## tetragonal In2Zn3PdZr2 (No. 115)
PBEsol+DMFT results
largest lasting moment of a d shell in the paramagnet: 0.000 μB
largest instantaneous moment of a d shell: 0.719 μB
mass enhancement of the quasiparticles: 1.002

## rhombohedral Nb3C2 (No. 167)
PET-OMAD-S (machine-learned potential) results
shear modulus (Hill average): 126.9 GPa
Young's modulus (Hill average): 324.2 GPa
elastic constant C11: 409.7 GPa
elastic constant C12: 133.9 GPa
elastic constant C13: 175.7 GPa
elastic constant C33: 394.9 GPa

## 1T-HfSe2 (No. 164), strained +3.6% in shear between [1-100] and [11-20]
DFT-HSE06 results
theoretical band gap: 1.0 eV
measured: unstrained HfSe2 (1T octahedral layered, P-3m1): band gap = 1.13 eV

## tetragonal AcNaPH (No. 129)
DFT-HSE06 results
theoretical smallest direct gap: 1.750 eV

## tetragonal NbScPb2O6 (No. 123)
DFT-r2SCAN results
theoretical band gap: 1.8 eV
measured: NbScPb2O6 (alloy, Pm-3m): band gap = 3.2 eV (optical absorption edge)

## rhombohedral ordered Mg0.5Hg0.5S (No. 166)
vdW-DF-C09 results
lowest optical phonon at the zone centre (negative if imaginary): 73.58 cm⁻¹

## LiCdAlTe3 (Cm)
DFT-r2SCAN results
density: 4.622 g/cm³
mean distance to the nearest neighbour: 2.662 Å
lattice constant a: 14.85 Å
lattice constant b: 4.409 Å
lattice constant c: 6.438 Å
β of the conventional cell: 115.5 °

## orthorhombic ZrZn2O4 (No. 74)
HISS results
volume: 12 Å³ per atom